Simulation summary

[GGA-PBEsol] Ga1 Zn1 Zr1 in F-43m (remark: doubtful): e-ph coupling constant = 1.444, average distance an electron travels between collisions at 300 K = 1.492 nm
[r²SCAN] Ta1 V4 W1 in F-43m: e-ph coupling constant = 0.110, average distance an electron travels between collisions at 300 K = 21.88 nm
[r²SCAN] NbAl in Cmcm: e-ph coupling constant = 0.247, average distance an electron travels between collisions at 300 K = 11.42 nm
[r²SCAN] CaPt4Ag in F-43m: e-ph coupling constant = 0.417, average distance an electron travels between collisions at 300 K = 6.008 nm
[GGA-PBEsol] N4 Nb2 V1 Zr1 in Pmm2, fixed ZrTaNb2N4 cell: e-ph coupling constant = 0.565, average distance an electron travels between collisions at 300 K = 2.969 nm
[GGA-PBEsol] fcc Al: e-ph coupling constant = 0.418, average distance an electron travels between collisions at 300 K = 22.38 nm; vs experimental value: electron–phonon coupling constant = 0.38 (by McMillan's formula, inverted McMillan formula from Tc and the Debye temperature)
[r²SCAN] Ge2 Mo1 Si4 Ti2 in C222: e-ph coupling constant = 0.258, average distance an electron travels between collisions at 300 K = 12.53 nm
[r²SCAN] rocksalt TiN: e-ph coupling constant = 0.754, average distance an electron travels between collisions at 300 K = 3.768 nm
[GGA-PBEsol] Ga2NP in R3m, -2% uniaxial strain along [1-100] (remark: doubtful): e-ph coupling constant = 0.138, average distance an electron travels between collisions at 300 K = 28.55 nm
[GGA-PBEsol] ordered Ge0.5SiSn0.5C in P3m1 (remark: doubtful: the k-mesh, or the interpolation on it, may be too coarse): e-ph coupling constant = 0.321
[r²SCAN] Ag4 Si1 in Cmmm: e-ph coupling constant = 0.529, average distance an electron travels between collisions at 300 K = 8.745 nm
[r²SCAN] N2 Ru1 Ti1 V2 in Imm2: e-ph coupling constant = 0.531, average distance an electron travels between collisions at 300 K = 2.470 nm
[GGA-PBEsol] PtB in Pnma, on the lattice of NiB: e-ph coupling constant = 0.489, average distance an electron travels between collisions at 300 K = 7.621 nm
[GGA-PBEsol] Au1 Cu2 in Cmcm: e-ph coupling constant = 0.181, average distance an electron travels between collisions at 300 K = 26.56 nm
[GGA-PBEsol] CaZn2La in Fm-3m: e-ph coupling constant = 0.454, average distance an electron travels between collisions at 300 K = 5.403 nm
[r²SCAN] Mo1 Si1 Ta1 in Ima2: e-ph coupling constant = 0.738, average distance an electron travels between collisions at 300 K = 2.504 nm
[r²SCAN] B1 S3 Sc4 in Cmmm: e-ph coupling constant = 0.216, average distance an electron travels between collisions at 300 K = 11.84 nm
[GGA-PBEsol] Au1 Ge1 Sc1 in P6_3mc, -1% strain applied along the [11-20] axis (remark: doubtful): e-ph coupling constant = 0.329, average distance an electron travels between collisions at 300 K = 51.89 nm
[GGA-PBEsol] C54 TiSi2, (100) biaxial strain, ε = -0.8%: e-ph coupling constant = 0.259, average distance an electron travels between collisions at 300 K = 13.26 nm
[r²SCAN] C3 N1 Zr4 in Pm-3m: e-ph coupling constant = 0.371, average distance an electron travels between collisions at 300 K = 10.63 nm
[GGA-PBEsol] Al2 Ga1 N2 P1 in P3m1, uniaxial strain ∥ [11-20]: -2.25%, transverse dimensions constant: e-ph coupling constant = 0.325, average distance an electron travels between collisions at 300 K = 12.17 nm
[r²SCAN] Al1 Ir1 Mo6 in Pm-3: e-ph coupling constant = 1.025, average distance an electron travels between collisions at 300 K = 1.916 nm
[r²SCAN] N1 Nb1 in Cm, fixed WN cell: e-ph coupling constant = 0.339, average distance an electron travels between collisions at 300 K = 6.522 nm; vs experimental value: unstrained N1 Nb1 (Fm-3m): electron–phonon coupling constant = 0.906 (by McMillan's formula)
[r²SCAN] C1 La4 S2 in Cmmm: e-ph coupling constant = 0.316, average distance an electron travels between collisions at 300 K = 5.318 nm